Simulation summary

LDA predicts that Ge4S2TeSe in Pc has an orientationally averaged effective hole mass (harmonic average) of 0.256 m0.

PET-OMAD-S (machine-learned potential) predicts that the neutral point defect V_{Hf} in Ti2HfCN2 in P3m1 (24 atoms per supercell, pure elements as reference) has a formation energy of 5.4 eV.

PET-OMat-S (machine-learned potential) predicts that the neutral point defect V_{Se} in Zn4TeSe3 in P-43m (32 atoms per supercell, pure elements as reference) has a formation energy of 3.1 eV.

PBE predicts that a (100) slab of TaNbO5 in Pmn2_1 (film 9.6 angstroms in thickness) has an average nearest-neighbor distance of 1.881 Å, a distance between the top and bottom atomic planes of the slab of 8.698 Å and a separation of the closest pair of atoms of 1.786 Å.

PBE gives the (100) surface of Pt2Si in I4/mmm (9.9 Å film) a specific surface energy of 1.5 J/m^2.

PBEsol predicts that the neutral point defect V_{Ga} in Ti4GaAlC2 in P-6m2 (periodic cell with 32 atoms) has a DOS near EF (about ±0.4 eV) of 0.479 states/eV per atom.

MACE-MPA-0 (machine-learned potential) gives WMo4 in C2/m a cell volume per atom of 16 Å^3/atom.

PET-OMAD-S+D3(BJ) (machine-learned potential) predicts that Cd5HgS3TeSe2 in Pm has a Hill shear modulus of 14.17 GPa, a polycrystalline Young's modulus (Hill) of 39.24 GPa, a highest zone-center phonon frequency of the computed cell of 293.2 1/cm, a Cd5HgS3Te3–Cd5HgS3Se3 mixing energy (Pm endmembers as reference) of 0.683 meV per atom, an isotropic Poisson ratio (VRH) of 0.385 and a longitudinal wave velocity of the polycrystalline aggregate of 3.560 km s⁻¹.

PBEsol predicts that the point defect As_{Te} (site 2 of 5) in SnGeSb2Te5 in Cm (1-in-20 replacement) (remark: doubtful: it includes the strain energy of another functional's geometry) has a substitution energy E_sub of 1.0 eV.

PBEsol gives a (110) slab of Cs2GeF6 (cesium hexafluorogermanate) in Fm-3m (film 6.5 angstroms in thickness) a specific surface energy of 0.2 J/m^2.

HSE06+D3(BJ) gives a sheet of InS in P-6m2 (1 layer) a calculated bandgap energy of 2.8 eV. Experiment gives bulk InS (orthorhombic, Pnnm) a band gap of 2.11 eV (single crystal, 10 K, optical absorption).

PBE gives the (11-20) surface of MgCd4Se5 in R3m (4.4 Å film) a calculated bandgap energy of 2.1 eV.

PBEsol predicts that the point defect Sn_{Sb} in In4SbAs3 in P-43m (1-in-4 replacement) has a unit-cell parameter a of 6.185 Å, a doped-site bond distance d_avg, averaged over the 4 nearest neighbours of 2.729 Å and a per-atom volume change ΔV/V0 of 0.032 %.

r2SCAN predicts that a (111) slab of Au (gold) in Fm-3m (film 14.2 angstroms in thickness) has an average nearest-neighbor distance of 2.907 Å, a distance between the top and bottom atomic planes of the slab of 11.91 Å and a separation of the closest pair of atoms of 2.897 Å.

LDA predicts that CsKMnH6 in F-43m has a maximum spin magnetic moment on a single atom of 3.352 μ_B.

PBEsol gives a (110) slab of HfW in Pm-3m (film 7.0 angstroms in thickness) a DOS near EF (about ±0.2 eV) of 1.346 states/eV per atom.